Computed values

formula; symmetry; system; experiment; theory; remark; net moment [μB/atom]
UMo6S8; No. 148; +1% biaxial strain in the (10-10) plane; -; SOGGA11; -; 0.13
Fe4Pd3Ni; No. 139; +1.6% biaxial strain in the (001) plane; -; DFT-PBEsol; -; 1.64
TiNb3Co7Al; No. 160; -; -; DFT (r2SCAN); -; 0.76
Cs4CrSe4; No. 121; on the lattice of Cs4CrTe4; -; DFT-PBEsol; -; 0.22
CoAgPtNiAl4; Pmmm; -; -; hybrid DFT (HSE06); doubtful: it relaxed to a cell whose proportions differ from the given one's by over 8%; 0.21
VAu3; No. 194; -; -; DFT (LDA); -; 0.00
Ti2Si2O7; C2/m; on the lattice of Sc2Si2O7; -; DFT (r2SCAN); -; 0.18
LaIrSbO6; P312; -4.5% biaxial strain in the (0001) plane; -; HSE12s; -; 0.11
MnPd3Au4; No. 71; -; -; DFT (r2SCAN); -; 0.60
UCoGa5; No. 123; -; -; DFT (r2SCAN); -; 0.00
Fe6CoPt2Ni; P4mm; -; -; MGGAC; -; 2.10
MnPd4Cu3Ni; No. 42; at 6 GPa; -; DFT-PBEsol; -; 0.50
MnPt3Se8; No. 12; -; -; optB88-vdW; -; 0.25
NpSO5; -; 2D slab, +3.6% biaxial strain in its plane; -; N12; -; 0.14
MnS6F2; No. 12; spins alternating (110) planes; -; DD-r2SCANH; -; 0.00
C12H16Cl2CuN4O8; No. 2; -; -; SCAN+rVV10; -; 0.02
Co2Ni2Cu3; No. 44; -1.5% uniaxial strain along [001]; -; hybrid DFT (HSE06); -; 0.79
TaTi2; No. 227; on the lattice of TaV2; -; DFT-PBEsol; -; 0.00
NiAu; Pm-3m; on the lattice of PdAu; -; DFT-PBEsol; doubtful; 0.18
Os4FeGa5; P4/mmm; -0.8% biaxial strain in the (110) plane; -; DFT (r2SCAN); -; 0.22
Ti2TaV3C4; P-3m1; -; -; AM05; -; 0.18
Cu2CoAl2; No. 139; -; -; optB86b-vdW; -; 0.21
NaErO2; No. 141; -; -; hybrid DFT (HSE06); -; 0.75
iron(III) sulfide (Fe2S3); No. 163; -; -; DFT-PBEsol; -; 0.33
La2CoSn; No. 62; -; -; DFT-PBEsol; -; 0.14
Na2BiFeO4; P2/m; -; -; MS-B86bl; -; 0.00
Fe2ZnSn4; No. 166; -; -; HISS; not the ground state; 0.71
TlCoCl3; P63/mmc; spins up-up-down-down; -; DFT-PBEsol; -; 0.00
C12H8Br2CuN4; No. 2; -; -; vdW-DF-cx; doubtful: the run may have ended in a false, metastable or unconverged electronic or spin state; 0.00
MnCo2Ge; No. 225; -; net moment 1.25 μB/atom (at 5 K, by SQUID magnetometry, on a polycrystal); BLYP; -; 1.26
TaMn2In; P4/mmm; spins alternating (110) planes; -; DFT (r2SCAN); -; 0.00
MoCu3Co2; No. 187; -; -; PBEsol+SOC; -; 0.57